First-principles data

zinc manganese sulfide ZnMnS2 (#8) by PBEsol -> density 3.917 g/cm³, mean distance to the nearest neighbour 2.309 Å, lattice constant a 6.482 Å, lattice constant b 3.812 Å, lattice constant c 6.329 Å, β of the conventional cell 90.68 °
defect chalcopyrite ZnGa2S4 by PBEsol -> density 3.880 g/cm³, mean distance to the nearest neighbour 2.290 Å, lattice constant a 5.255 Å, lattice constant c 10.32 Å, mean distance from the S site to its 3 nearest neighbours 2.299 Å [measured: density = 3.8 g/cm³ (thiogallate), a = 5.274, c = 10.44 Å (defect chalcopyrite, 298 K, structure assignment uncertain)]
MoPtS3Se (#6) by r2SCAN+rVV10 -> density 6.270 g/cm³, mean distance to the nearest neighbour 2.388 Å, lattice constant a 5.748 Å, lattice constant b 3.413 Å, lattice constant c 6.309 Å, β of the conventional cell 94.13 °
InFePBr (#99) by rev-vdW-DF2 -> density 5.352 g/cm³, mean distance to the nearest neighbour 2.565 Å, lattice constant a 3.264 Å, lattice constant c 8.197 Å, mean distance from the Fe site to its 4 nearest neighbours 2.360 Å
yttrium phosphide YP (#225) by PBEsol -> density 4.527 g/cm³, mean distance to the nearest neighbour 2.802 Å, lattice constant a 5.603 Å, mean distance from the P site to its 6 nearest neighbours 2.802 Å [measured: density = 4.32 g/cm³ (X-ray), a = 5.652 Å (diffraction)]
Cd3Hg4S4Se3 (R3m) by PBEsol -> density 6.693 g/cm³, mean distance to the nearest neighbour 2.562 Å, lattice constant a 4.224 Å, lattice constant c 72.49 Å, mean distance from the Hg site to its 4 nearest neighbours 2.593 Å
HfSi3C2Ge2 (P3m1) by rVV10 -> density 5.766 g/cm³, mean distance to the nearest neighbour 2.132 Å, lattice constant a 3.242 Å, lattice constant c 13.67 Å, mean distance from the Hf site to its first shell of neighbours 2.247 Å
niobium tungsten chromium silicide NbWCrSi6 (#107) by PBE -> density 6.803 g/cm³, mean distance to the nearest neighbour 2.549 Å, lattice constant a 3.201 Å, lattice constant c 23.68 Å, mean distance from the Cr site to its 10 nearest neighbours 2.560 Å
Ba2SrTi2SnO9 (Cmmm) by PBE -> density 5.997 g/cm³, mean distance to the nearest neighbour 2.161 Å, lattice constant a 5.736 Å, lattice constant c 4.057 Å
ordered CrS0.5Se0.5 (#99) by PBE+D3(BJ) -> density 5.237 g/cm³, mean distance to the nearest neighbour 2.324 Å, lattice constant a 3.452 Å, lattice constant c 5.720 Å, mean distance from the Cr site to its 8 nearest neighbours 2.397 Å
ordered PdGe0.25Si0.75 (#11) by PBEsol -> density 8.134 g/cm³, mean distance to the nearest neighbour 2.445 Å, lattice constant a 8.307 Å, lattice constant b 3.454 Å, lattice constant c 8.324 Å, β of the conventional cell 95.07 °
GaIn2BSb4 (#6) by PBE -> density 5.546 g/cm³, mean distance to the nearest neighbour 2.551 Å, lattice constant a 7.279 Å, lattice constant b 4.333 Å, lattice constant c 7.568 Å, β of the conventional cell 90.06 °
beryllium zinc selenide BeZnSe2 (#156) by PBEsol -> density 4.911 g/cm³, mean distance to the nearest neighbour 2.284 Å, lattice constant a 3.798 Å, lattice constant c 6.290 Å, mean distance from the Be site to its 4 nearest neighbours 2.278 Å
tungsten chloride WCl6 (#229) by r2SCAN+rVV10 -> density 2.770 g/cm³, mean distance to the nearest neighbour 2.289 Å, lattice constant a 7.804 Å, mean distance from the W site to its 6 nearest neighbours 2.289 Å [measured: WCl6 (hexagonal): density = 3.52 g/cm³]
Cs2InAuBr6 (Fm-3m) by PBEsol -> density 5.403 g/cm³, mean distance to the nearest neighbour 2.951 Å, lattice constant a 10.91 Å, mean distance from the Au site to its 6 nearest neighbours 2.722 Å
lithium silver antimonide LiAg2Sb (#225) by PBE -> density 7.376 g/cm³, mean distance to the nearest neighbour 2.931 Å, lattice constant a 6.769 Å, mean distance from the Sb site to its 8 nearest neighbours 2.931 Å
FeTaO2S2 (#10) by PBEsol -> density 6.352 g/cm³, mean distance to the nearest neighbour 2.107 Å, lattice constant a 5.386 Å, lattice constant b 3.085 Å, lattice constant c 10.59 Å, β of the conventional cell 98.54 °
Au-Ag-Pd-Sn compound Au4AgPdSn2 (#160) by PBEsol -> density 14.26 g/cm³, mean distance to the nearest neighbour 2.814 Å, lattice constant a 4.663 Å, lattice constant c 23.00 Å, mean distance from the Au site to its first shell of neighbours 2.969 Å
vanadium nitride VN (#129) by PBE -> density 6.168 g/cm³, mean distance to the nearest neighbour 2.043 Å, lattice constant a 2.875 Å, lattice constant c 4.232 Å, shortest distance from V to another atom 2.043 Å [measured: VN (NaCl type, Fm-3m): density = 6.102 g/cm³ (X-ray density)]
wurtzite CdTe (#186) by PBEsol -> density 5.821 g/cm³, mean distance to the nearest neighbour 2.811 Å, lattice constant a 4.585 Å, lattice constant c 7.521 Å, mean distance from the Te site to its 4 nearest neighbours 2.812 Å [measured: density = 5.9 g/cm³ (wurtzite, 300 K), a = 4.57, c = 7.47 Å (wurtzite, 298 K)]
Sb (#166), initial symmetry P21/m by PBE+D3(BJ) -> density 7.050 g/cm³, mean distance to the nearest neighbour 3.061 Å, lattice constant a 4.322 Å, lattice constant c 5.320 Å, shortest distance from Sb to another atom 3.061 Å [measured: Sb (phase not stated): density = 6.691 g/cm³ (298 K, compressed)]
PbSrZr2O6 (P4mm) by PBE -> density 6.431 g/cm³, mean distance to the nearest neighbour 2.168 Å, lattice constant a 4.161 Å, mean distance from the Zr site to its 5 nearest neighbours 2.079 Å
scandium copper gallium oxide ScCu2GaO4 (#164) by PBEsol -> density 5.383 g/cm³, mean distance to the nearest neighbour 1.884 Å, lattice constant a 3.092 Å, lattice constant c 11.39 Å, mean distance from the Ga site to its 6 nearest neighbours 2.032 Å
titanium tantalum silicide Ti3TaSi4 (#47) by r2SCAN -> density 6.129 g/cm³, mean distance to the nearest neighbour 2.595 Å, lattice constant a 3.580 Å, lattice constant b 4.378 Å, lattice constant c 7.552 Å, mean distance from the Ta site to its 12 nearest neighbours 2.782 Å
LiCrAsBr (#156) by PBE -> density 4.545 g/cm³, mean distance to the nearest neighbour 2.619 Å, lattice constant a 3.688 Å, lattice constant c 6.632 Å, mean distance from the Br site to its 6 nearest neighbours 2.815 Å
Zr-W compound ZrW2 (#227), under biaxial strain of -2.4% in the (001) plane by PBE -> density 13.91 g/cm³, mean distance to the nearest neighbour 2.798 Å, shortest distance from W to its first shell of neighbours 2.642 Å, longest distance from W to its first shell of neighbours 2.709 Å, strain normal to the (001) plane 2.551 % [measured: unstrained ZrW2 (Cu2Mg type, Fd-3m): density = 14.31 g/cm³]
Pb2HfNbO6 (P4/mmm) by LDA -> density 9.803 g/cm³, mean distance to the nearest neighbour 2.178 Å, lattice constant a 4.043 Å, lattice constant c 8.100 Å, mean distance from the Nb site to its 6 nearest neighbours 2.012 Å
Pb3SeTe2 (P3m1) by PBEsol -> density 6.494 g/cm³, mean distance to the nearest neighbour 2.955 Å, lattice constant a 4.317 Å, lattice constant c 15.14 Å, mean distance from the Pb site to its 4 nearest neighbours 3.082 Å
Zn2YNbO6 (Cc) by r2SCAN -> density 5.221 g/cm³, mean distance to the nearest neighbour 1.958 Å, lattice constant a 11.58 Å, lattice constant b 7.887 Å, lattice constant c 6.130 Å, β of the conventional cell 111.8 °
Cu2FBr (#59) by PBE -> density 5.989 g/cm³, mean distance to the nearest neighbour 2.332 Å, lattice constant a 3.664 Å, lattice constant b 5.060 Å, lattice constant c 6.761 Å, mean distance from the Cu site to its 7 nearest neighbours 2.546 Å
molybdenum bismuth bromide MoBiBr (#187) by PBE+D3(BJ) -> density 9.274 g/cm³, mean distance to the nearest neighbour 2.773 Å, lattice constant a 3.299 Å, lattice constant c 14.63 Å, mean distance from the Bi site to its 3 nearest neighbours 2.885 Å
scandium yttrium oxide ScYO3 (#156) by PBEsol -> density 4.989 g/cm³, mean distance to the nearest neighbour 2.153 Å, lattice constant a 3.513 Å, lattice constant c 5.662 Å, mean distance from the Sc site to its 7 nearest neighbours 2.265 Å [measured: ScYO3 (perovskite, Pnma): density = 4.931 g/cm³ (from unit-cell volume)]